First-principles data

| Crystal | Symmetry | System | Theory | Remark | Result | lab value |
|---|---|---|---|---|---|---|
| orthorhombic TiTaSi$_{4}$ | F222 | -1% isotropic strain within the (010) plane | GGA-PBEsol | - | N(E) within ~0.2 eV of E$_{F}$ 0.257 states/eV per atom; strain energy 4.843 meV atom⁻¹; average in-plane normal stress (+ tensile, − compressive) -5.314 GPa | - |
| monoclinic ZrNiGeSi | Pm | - | PW91 | - | N(E) within ~0.2 eV of E$_{F}$ 0.550 states/eV per atom | - |
| Mo3Al5 | P4/mmm | +3% shear strain between [110] and [001] | r2SCAN meta-GGA | - | N(E) within ~0.2 eV of E$_{F}$ 0.607 states/eV per atom; strain energy 3.864 meV atom⁻¹; shear stress σ$_{s}$ 2.716 GPa | - |
| tetragonal Au$_{2}$Cu$_{2}$InBi | I4mm | - | GGA-PBE | - | N(E) within ~0.2 eV of E$_{F}$ 0.342 states/eV per atom | - |
| 1T-titanium diselenide | - | - | DFT-LDA | - | N(E) within ~0.2 eV of E$_{F}$ 0.329 states/eV per atom; ⟨v$_{F}$⟩ 4.531 10⁵ m/s | - |
| rhombohedral Co$_{3}$PdGeSi$_{3}$ | R3 | under uniaxial strain of -2.4% in the [0001] direction | GGA-PBE | - | N(E) within ~0.2 eV of E$_{F}$ 0.431 states/eV per atom; strain energy 4.986 meV atom⁻¹; σ$_{uniaxial}$ (tensile > 0) -5.699 GPa | - |
| tetragonal Ca$_{2}$CoAg | P4/mmm | -1% isotropic strain within the (001) plane | revPBE | - | N(E) within ~0.2 eV of E$_{F}$ 1.129 states/eV per atom; ⟨v$_{F}$⟩ 2.393 10⁵ m/s; spin polarization ratio near the Fermi energy -68.41 %; maximum atom-resolved spin moment 1.242 μ_B; strain energy 0.605 meV atom⁻¹; average in-plane normal stress (+ tensile, − compressive) -0.574 GPa | - |
| orthorhombic AuCuIn | Cmcm | +2% isotropic strain within the (001) plane | GGA-PBE | - | N(E) within ~0.2 eV of E$_{F}$ 0.281 states/eV per atom; strain energy 3.741 meV atom⁻¹; average in-plane normal stress (+ tensile, − compressive) 1.795 GPa | - |
| rock-salt yttrium monosulfide | - | P = 3 GPa | GGA-PBEsol | - | N(E) within ~0.2 eV of E$_{F}$ 0.423 states/eV per atom; ⟨v$_{F}$⟩ 9.277 10⁵ m/s; melting point 2934 K | YS (Fm-3m) at ambient pressure: melting point = 2333 K (quoted from Samsonov's handbook) |
| L12 MnZn3 | Pm-3m | - | r2SCAN meta-GGA | not the ground state | N(E) within ~0.2 eV of E$_{F}$ 0.478 states/eV per atom; ⟨v$_{F}$⟩ 6.584 10⁵ m/s; spin polarization ratio near the Fermi energy -44.37 %; maximum atom-resolved spin moment 3.604 μ_B | MnZn3 (α): ordered moment = 2.5 μB (for Mn, neutron diffraction) |
| monoclinic CsYAg$_{8}$ | C2/m | - | GGA-PBE | - | N(E) within ~0.2 eV of E$_{F}$ 0.375 states/eV per atom | - |
| trigonal copper gallium oxide | P3m1 | P = 4 GPa | r2SCAN+D4 | doubtful: the average over energy may be far from the value at the Fermi level itself, and can even change the other way | N(E) within ~0.2 eV of E$_{F}$ 0.340 states/eV per atom | - |